First-principles data

rhombohedral Sr$_2$Cd$_3$O$_5$ (space group R3m)
functional: r²SCAN with spin-orbit coupling
spin splitting at the valence edge in r2SCAN: 0.000 meV
Rashba coefficient of the valence edge in r2SCAN: 0.07 eV Å
share of the valence edge's spins on one axis in r2SCAN: 97 %
overall share of the valence edge's spins on one axis in r2SCAN: 62 %
spin splitting at the conduction edge in r2SCAN: 0.000 meV

Sc6Nb2C5 (space group R-3m)
functional: LDA
calculated band gap: 0.00 eV

orthorhombic CuPtAsS$_2$ (space group Cmc2$_1$)
functional: r²SCAN+rVV10
energy of formation: -0.48 eV/atom

tetragonal Mg$_2$Pd (space group I4/mmm)
functional: r²SCAN+rVV10
net moment: 0.00 μB/atom

tetragonal PtGaAl (space group P4/nmm)
functional: r²SCAN
density: 9.36 g/cm³
energy above competing phases: 1 meV/atom
cohesive energy: 4.85 eV/atom
states at Fermi level: 0.36 per eV per atom

monoclinic Si$_2$H(OH) (space group Cm)
functional: r²SCAN+rVV10
net moment: 0.00 μB/atom

Li6Zr4S11 (space group P-1)
functional: r²SCAN
energy above competing phases: 38 meV/atom

orthorhombic NiSnS (space group Pca2$_1$)
functional: HSE06
calculated band gap: 0.00 eV

CaPaPt4 (space group I4mm)
functional: r²SCAN
volume: 19.4 Å³/atom

Bi2PoSe2 (space group R-3m)
functional: HSE06
calculated band gap: 0.77 eV

half-Heusler ZrPtSn
functional: r²SCAN
calculated band gap: 1.12 eV

cubic Cs$_2$MgMnCl$_6$ (space group Fm$\bar{3}$m)
functional: r²SCAN+U
volume: 26.6 Å³/atom

rhombohedral Pb$_2$HgBr$_6$ (space group R$\bar{3}$)
functional: r²SCAN
density-of-states mass of the electrons: 3.75 mₑ
electron mass in the lightest direction: 1.99 mₑ
electron mass in the heaviest direction: 5.65 mₑ
electrons' distance to the next band at their edge: 1.07 eV
density-of-states mass of the holes: 7.21 mₑ
hole mass in the lightest direction: 2.03 mₑ

rhombohedral NaSbSe$_2$ (space group R$\bar{3}$m)
functional: r²SCAN, of the electrons alone, at long wavelengths
refractive index: 3.261
birefringence: 1.100

trigonal LiP (space group P3$_2$21)
functional: r²SCAN
electronic permittivity: 12.49

ZnGeAs2 (space group Pna21)
functional: r²SCAN+rVV10
volume: 22.3 Å³/atom
experimental value: ZnGeAs2 (I-42d): volume = 22.40 Å³/atom (diffraction)

tetragonal LiAl$_2$ (space group I4$_1$/amd)
functional: r²SCAN
width of the hyperbolic range of photon energy: 0.00 eV
chroma C*: 3
lightness L*: 90
redness a*: -2
yellowness b*: -2
least plasma energy over polarisations: 5.59 eV

orthorhombic W$_3$NiB$_3$ (space group Cmcm)
functional: r²SCAN+rVV10
highest plasma frequency: 4.42 eV
ratio of the highest to the middle plasma frequency: 1.0

BaOs2P2 (space group I4/mmm)
functional: r²SCAN
volume: 20.1 Å³/atom

orthorhombic Na$_2$SrCdSb$_2$ (space group Pmc2$_1$)
functional: r²SCAN
net moment: 0.00 μB/atom

orthorhombic CaCu$_4$Al (space group Cmmm)
functional: r²SCAN
energy of formation: -0.21 eV/atom

monoclinic Li$_3$TiSbO$_6$ (space group C2)
functional: HSE06
calculated band gap: 4.66 eV

hexagonal Tm$_2$Ir$_9$B$_6$ (space group P6/mmm)
functional: r²SCAN
mean linear thermal expansion at 300 K in the full quasi-harmonic approximation by r2SCAN: 6.6 10⁻⁶/K
share of the positive part of the expansion at 300 K that modes with a negative Grüneisen parameter cancel, by r2SCAN: 0.0 %

Cs2TlSbBr6 (space group Fm-3m)
functional: r²SCAN, averaged at 300 K
mean hole mass: 0.17 mₑ